First-principles data

Zr5NiGe3 (space group P63/mcm) was studied in r²SCAN, where its ΔEf equals -0.8 eV atom⁻¹.
MnCoGe (space group P6_3mc) was studied in r²SCAN, where its ΔEf equals -0.2 eV atom⁻¹.
Within r2SCAN+U, a (100) slab of Ba8HfTi7O24 (space group I4mm) (on: anion) is found to have an energy of adsorption Ead of H bound to an anion of 0.39 eV.
Within r²SCAN, the (010) surface of Zr2Se3 (space group C2/m) is found to have a work function φ of 4.2 eV.
Within r2SCANh, BiScS2 (space group P21/m) is found to have a net magnetization of 0.0 Bohr magnetons per atom.
Within r²SCAN, Tb16IrP15 (space group Im-3m) is found to have a mean atomic volume of 23 Å³/atom.
Sr7CuZr8(BO3)16 (space group P1) was studied in PBEsol (remark: the magnetic order is undecided), where its net magnetization equals 0.0 Bohr magnetons per atom.
Within r²SCAN, TiCrC2 (space group P6_3/mmc) is found to have a mean atomic volume of 9 Å³/atom.
Within r²SCAN, Ni2FeO4 (space group Fd-3m) is found to have an elastic shear modulus of 60 GPa and a Young's modulus of elasticity of 163 GPa.
CuC6N5H4 (space group P-1) was studied in HSE06, where its theoretical band gap Eg equals 3.0 eV.
LaVO4 (space group I4_1/a) was studied in HSE06, where its mean atomic volume equals 13 Å³/atom. When LaVO4 (P21/c) is measured, the volume is 13.90 Å³/atom (293 K, diffraction).
Within r2SCANh, Ga16Ge8TeS7 (space group I-4) is found to have a ΔEf of -0.4 eV atom⁻¹.